HSE06 predicts that Ba2PtNi3 [R-3m] (+2% uniaxial strain along [0001]) has a density of states within about 0.2 eV of the Fermi energy of 0.125 states/eV per atom, an E_strain of 1.873 meV per atom and an applied uniaxial stress (σ > 0 for tension) of 1.567 GPa. HSE06 gives GeSi5C5Sn [Pmm2] a computed E_g of 0.00 eV. r²SCAN gives Mg2BaAs2O8 [R-3] an electron band mass of 0.45 m₀. r²SCAN+rVV10 gives Li2GeBr4 [I4/mmm] an electron band mass of 0.17 m₀. HSE06+D3 gives CO2 [Pbcn] (at 3 GPa) (remark: without LO-TO splitting) a highest-frequency Γ mode without LO–TO splitting of 2477 cm⁻¹. Experimentally, CO2 (alpha-CO2 (cubic), Pa-3) has a highest zone-centre phonon of 2344 cm⁻¹ (film, 65 K, infrared transmission spectroscopy). LAK predicts that Sn4GeSi3 [P3m1] has a density of states within about 0.2 eV of the Fermi energy of 0.194 states/eV per atom. r²SCAN predicts that MnBBiO [Pmc21] has a net magnetization of 0.00 Bohr magnetons per atom. PBEsol predicts that anti-ThCr2Si2-type BiGd2O2 (shear strain of +4.5% between the [001] and [100] directions) has a density of states within about 0.2 eV of the Fermi energy of 0.140 states/eV per atom, a spin polarisation in the vicinity of the Fermi level of -10.77 %, a maximum local spin moment of 6.829 μ_B, an E_strain of 3.315 meV per atom and a shear stress of 1.167 GPa. DD-RSH-CAM gives PdCaSe2O6 [C2/c] a computed E_g of 5.13 eV. PET-OMat-S+D3(BJ) (machine-learned potential) predicts that SiF4 [I-43m] has a volume of 15.9 Å³ per atom. In the lab, it shows a volume of 15.83 Å³/atom (diffraction). r²SCAN predicts that C4H7BrINTe2 [Cc] (uniaxially strained by +2% along [001], zero transverse strain) (remark: doubtful: a control may not isolate what it is meant to, or may not be quite as described) has a hole eff. mass (directional harmonic avg.) of 2.220 m₀. r²SCAN gives hafnium aluminum gallium nitride (Hf6AlGaN2) [Amm2] a density of states within about 0.2 eV of the Fermi energy of 0.449 states/eV per atom. r²SCAN+D3(BJ) predicts that Tl2O2ClBr [Pmm2] has a volume of 22.1 Å³ per atom. r²SCAN predicts that LaCa2PO6 [P21/c] has a density of 4.697 g/cm^3, a mean distance to the closest neighbouring atom of 1.922 Å, a cell parameter a of 5.466 Å, a lattice parameter b of 5.684 Å, a cell length c of 9.533 Å and an angle β between the conventional lattice vectors a and c of 124.3 deg. optB86b-vdW+SOC predicts that the Cr-Au compound CrAu3 [Pm-3m] has a net magnetization of 1.11 Bohr magnetons per atom. rVV10 predicts that Ge2H12Ga2N2 [P21/c] (remark: without LO-TO splitting) has a highest-frequency Γ mode without LO–TO splitting of 3349 cm⁻¹.